DFT results

r2SCAN meta-GGA run on Pt5Te4 (P2_1/c, no. 14) finished: calculated electronic band gap = 0.00 eV
GGA-PBEsol run on ZnCaSeTe (R3m, no. 160) finished: calculated electronic band gap = 1.43 eV
revTPSS run on AlCuPt2 (P4/mmm, no. 123), +3% uniaxial deformation along [110] finished: calculated electronic band gap = 0.00 eV
GGA-PBE run on Ti4CN3 (Pmmm, no. 47), at a pressure of 3 GPa finished: calculated electronic band gap = 0.00 eV
HSE06 hybrid DFT run on zinc-blende SiGe (F-43m, no. 216) finished: calculated electronic band gap = 1.19 eV [measured: Si0.5Ge0.5 (alloy, amorphous): optical gap 1.45 eV (film, hydrogenated a-Si,Ge:H, about 50 at.% Ge, glow discharge, Tauc plot)]
PBE0 run on Cd2Hg2S3Se (P3m1) finished: calculated electronic band gap = 1.41 eV
HSE06 hybrid DFT run on Y3SbTe6, free-standing 2D crystal finished: calculated electronic band gap = 1.70 eV
HSE06 hybrid DFT run on AlB3N2As2 (Pmm2, no. 25), at a pressure of 4 GPa finished: calculated electronic band gap = 0.89 eV
r²SCAN+D4 run on ZnCd2MgO4 (Amm2, no. 38) finished: calculated electronic band gap = 0.84 eV
GGA-PBEsol run on AlSb (F-43m), +1.5% biaxial strain in the (001) plane finished: calculated electronic band gap = 0.95 eV [measured: unstrained AlSb (sphalerite, F-43m): band gap 1.6 eV (298 K)]
GGA-PBEsol run on Mn4NaO8 (R-3m, no. 166) finished: calculated electronic band gap = 0.00 eV
PW91 run on Ge2Al2Te5 (P-3m1, no. 164), (0001) biaxial strain, ε = -2.4% finished: calculated electronic band gap = 0.00 eV
PW91 run on MnCsP (P4/nmm, no. 129), non-spin-polarized finished: calculated electronic band gap = 0.00 eV
GGA-PBE run on Ga2InAs3 (C222_1, no. 20) finished: calculated electronic band gap = 0.00 eV
BLYP run on NaSn2As2 (R-3m), +1% biaxial strain in the (0001) plane, other dimensions held finished: calculated electronic band gap = 0.00 eV [measured: unstrained NaSn2As2 (R-3m): band gap 0 eV (metallic, no gap)]
GW (G0W0 from PBE) run on sodium magnesium fluoride (NaMgF3) (Pm-3m, no. 221) finished: calculated electronic band gap = 10.40 eV
DFT-LDA run on 1T-tin disulfide, shear strain of +1.5% between the [11-20] and [1-100] directions finished: calculated electronic band gap = 0.97 eV [measured: unstrained SnS2 (CdI2 type, berndtite, P-3m1): band gap 2.2 eV]
r2SCAN meta-GGA run on Co6Nb7 mu phase, (0001) biaxial strain, ε = -1.5% finished: calculated electronic band gap = 0.00 eV
GGA-PBE run on NiWTi2Si4 (Pm, no. 6), (001)-plane biaxial strain: +2.4%, cell clamped out of plane finished: calculated electronic band gap = 0.00 eV
GGA-PBE run on Li7SbO6 (R3, no. 146) finished: calculated electronic band gap = 3.54 eV
GGA-PBEsol run on Ni7Co2Fe2Cu (P-4m2, no. 115), shear strain of +1.12% between the [110] and [001] directions finished: calculated electronic band gap = 0.00 eV
HSE06 hybrid DFT run on Ba3Zr2O7 (I4/mmm), on the lattice of Sr3Zr2O7 finished: calculated electronic band gap = 4.70 eV
GGA-PBEsol run on SrPbHfTiO6 (Pmmm), +3% biaxial strain in the (001) plane finished: calculated electronic band gap = 2.04 eV
RPBE run on B1 iron(II) oxide finished: calculated electronic band gap = 0.00 eV